DFT results

compound  symmetry  method  remark  result  experiment
triclinic C₁₉H₁₆F₄O  P1̄  HSE06  -  calculated minimum direct band gap 3.57 eV; calculated Eg (with SOC) 3.47 eV  -
hexagonal MgTe (magnesium telluride)  P6₃/m  HSE06  -  calculated minimum direct band gap 3.49 eV; calculated Eg (with SOC) 3.27 eV; calculated smallest direct gap including spin–orbit coupling (SOC) 3.27 eV  MgTe (F-43m): band gap 3.6 eV
Na3UNp2N6  C2/m  HSE06  -  calculated minimum direct band gap 0.74 eV  -
monoclinic BaW₂O₁₂P₂  P2₁/c  r2SCAN  -  calculated minimum direct band gap 4.22 eV; calculated Eg (with SOC) 4.10 eV  -
triclinic Hg₃AgCl₈  P1̄  HSE06  -  calculated minimum direct band gap 1.69 eV; calculated Eg (with SOC) 1.63 eV  -
orthorhombic RhPTe  Pbca  HSE06  -  calculated minimum direct band gap 1.44 eV; calculated Eg (with SOC) 1.07 eV; calculated smallest direct gap including spin–orbit coupling (SOC) 1.41 eV  -
rhombohedral PaLiCSe  R3̄m  HSE06  -  calculated minimum direct band gap 1.37 eV; calculated Eg (with SOC) 1.04 eV; calculated smallest direct gap including spin–orbit coupling (SOC) 1.35 eV  -
trigonal YCaRbBr₆  P3̄1c  HSE06  -  calculated minimum direct band gap 5.82 eV; calculated Eg (with SOC) 5.71 eV  -
orthorhombic TbBa₄SbO₈  Cmmm  HSE06  4f levels left out  calculated minimum direct band gap 4.83 eV; calculated Eg (with SOC) 4.61 eV; calculated smallest direct gap including spin–orbit coupling (SOC) 4.81 eV  -
rhombohedral C₆H₁₂PN₃S  R3m  HSE06  -  calculated minimum direct band gap 5.73 eV; calculated Eg (with SOC) 5.51 eV  -
orthorhombic HgSr₂F₆  Immm  r2SCAN  -  calculated minimum direct band gap 3.66 eV; calculated Eg (with SOC) 3.47 eV  -
Bi2Mo2O7(TeO3)2  P-1  HSE06  -  calculated minimum direct band gap 3.88 eV; calculated Eg (with SOC) 3.60 eV; calculated smallest direct gap including spin–orbit coupling (SOC) 3.67 eV  -
orthorhombic K₃CsSe₂  Pmc2₁  HSE06  -  calculated minimum direct band gap 3.01 eV; calculated Eg (with SOC) 2.94 eV  -
Cu6Br5Cl  P3m1  r²SCAN+rVV10  -  calculated minimum direct band gap 1.47 eV  -
CsGdMnTe3  Cmcm  HSE06  -  calculated minimum direct band gap 2.30 eV; calculated Eg (with SOC) 2.04 eV  -
trigonal Sn₂BaTe₃  P3̄m1  HSE06  -  calculated minimum direct band gap 1.12 eV; calculated Eg (with SOC) 0.93 eV; calculated smallest direct gap including spin–orbit coupling (SOC) 0.93 eV  -
C8H8BiCl3N4  P-1  HSE06  -  calculated minimum direct band gap 3.68 eV; calculated Eg (with SOC) 3.64 eV; calculated smallest direct gap including spin–orbit coupling (SOC) 3.64 eV  -
monoclinic VTiCa₂O₆  C2/m  HSE06  -  calculated minimum direct band gap 2.18 eV  -
monoclinic Sc₂CeI₆  C2/m  HSE06  -  calculated minimum direct band gap 0.53 eV  -
triclinic C₆H₈O₄  P1  HSE06  -  calculated minimum direct band gap 4.92 eV; calculated Eg (with SOC) 4.72 eV  -
hexagonal IrRuLuBa₃O₉  P6₃mc  HSE06  -  calculated minimum direct band gap 1.37 eV  -
calciotantite (Ta₄CaO₁₁)  -  GW (G₀W₀@r²SCAN)  -  calculated minimum direct band gap 5.57 eV; quasiparticle weight at the valence band maximum 0.77; Z(CBM) 0.80; calculated Eg (with SOC) 5.26 eV; calculated smallest direct gap including spin–orbit coupling (SOC) 5.45 eV  band gap 4.5 eV (optical transmission), band gap 4.4 eV (powder)
monoclinic ZrGa₂F₆  C2/m  HSE06  -  calculated minimum direct band gap 3.09 eV; calculated Eg (with SOC) 2.72 eV  -
trigonal Yb₂BaSb₂  P3̄m1  HSE06  -  calculated minimum direct band gap 1.50 eV; calculated Eg (with SOC) 0.96 eV; calculated smallest direct gap including spin–orbit coupling (SOC) 0.97 eV  -
monoclinic C₇H₁₃BF₃N  P2₁/m  HSE06  -  calculated minimum direct band gap 8.25 eV; calculated Eg (with SOC) 8.19 eV  -
orthorhombic La₂LiRbS₄  Cmcm  HSE06  -  calculated minimum direct band gap 2.87 eV; calculated Eg (with SOC) 2.83 eV  -
rhombohedral LiC₃O₃N₃H₃Cl  R3m  HSE06  -  calculated minimum direct band gap 6.43 eV; calculated Eg (with SOC) 6.43 eV  -
orthorhombic PaInSe₃  Cmcm  HSE06  -  calculated minimum direct band gap 1.75 eV; calculated Eg (with SOC) 1.31 eV; calculated smallest direct gap including spin–orbit coupling (SOC) 1.54 eV  -
NaNdGa4S8  Fddd  r2SCAN  4f levels left out  calculated minimum direct band gap 2.43 eV  -
triclinic C₁₆H₁₈N₄O₄  P1̄  HSE06  -  calculated minimum direct band gap 3.16 eV; calculated Eg (with SOC) 3.12 eV  -
monoclinic ErNdLi₂Se₄  P2/m  r2SCAN  4f levels left out  calculated minimum direct band gap 1.84 eV  -
tetragonal Zn₄Ho₈Ba₅O₂₁  I4/m  r2SCAN  4f levels left out  calculated minimum direct band gap 3.93 eV  -